First-principles data

At the GGA-PBEsol level, In4NAs3 (Pmm2) (+0.75% biaxial strain in the (001) plane) shows an electronic density of states near the Fermi level (within about 0.2 eV) of 0.047 states/eV per atom, an elastic strain energy of 0.571 meV per atom and a mean biaxial stress (tension positive) of 0.559 GPa.

According to r²SCAN+rVV10, Se3TeTiZr (Cm, monoclinic) ((100) plane strained biaxially by -3%) has a cell length a of 14.27 Å, a cell length b of 3.617 Å, a unit-cell parameter c of 6.274 Å, a ρ_calc of 5.729 g/cm^3, a mean nearest-neighbour (NN) spacing of 2.606 Å and a shortest Se–X distance (X in the first shell) of 2.540 Å.

According to HSE, BaPb3Pt (I4mm, tetragonal) (remark: without LO-TO splitting) has a highest-frequency Γ mode without LO–TO splitting of 130 cm⁻¹.

At the HSE level, AsLiMgPt (F-43m, cubic) shows an atomic volume of 15.1 Å3/atom.

According to SevenNet-0 (machine-learned potential), CuO2Pt (R-3m, rhombohedral) has an elastic constant C44 of 44.75 GPa, a Poisson's ratio (Voigt–Reuss–Hill average) of 0.346, a longitudinal sound velocity v_l (polycrystalline) of 4.514 km/s, an aggregate shear-wave velocity V_S of 2.191 km/s and a Debye temperature from elastic wave velocities of 329.3 K.

According to HSE06+D3(BJ), NbO5V (P4/nmm, tetragonal) has a computed direct band gap of 2.792 eV.

At the TASK level, YMn2C2 (I4/mmm) (spins ferromagnetic) shows an electronic density of states near the Fermi level (within about 0.4 eV) of 0.492 states/eV per atom, a spin polarization around the Fermi energy of -48.26 % and a maximum site-projected spin moment of 1.566 Bohr magnetons.

According to PET-OMat-S (machine-learned potential), Mg2Hg2ZnS5 (R3m) (remark: without LO-TO splitting) has a highest-frequency Γ mode without LO–TO splitting of 372 cm⁻¹.

At the r²SCAN level, AsTe (Fm-3m, cubic) (shear strain of +3.6% between the [001] and [110] directions) (remark: doubtful: the k-mesh, or the interpolation on it, may be too coarse) shows an elastic strain energy of 0.728 meV per atom and a shear stress τ of 0.347 GPa.

At the PET-OMAD-S (machine-learned potential) level, Be2CdHgSe4 (I-42m, tetragonal) shows a Hill-averaged shear modulus G_H of 26.41 GPa, a modulus of elasticity (Hill average) of 69.38 GPa, an elastic constant C11 of 80.85 GPa, an elastic constant C12 of 47.31 GPa, an elastic constant C13 of 52.41 GPa and an elastic constant C33 of 95.74 GPa.

At the DFT-LDA level, manganese monosilicide (Pm-3m, cubic) shows an incompressibility of 252 GPa. When MnSi (P213) is measured, the bulk modulus is 164 GPa.

At the TASK level, LiLu2O6Ru (C2/m, monoclinic) (lattice parameters set to LiLa2RuO6 values) shows a maximum site-projected spin moment of 2.152 Bohr magnetons.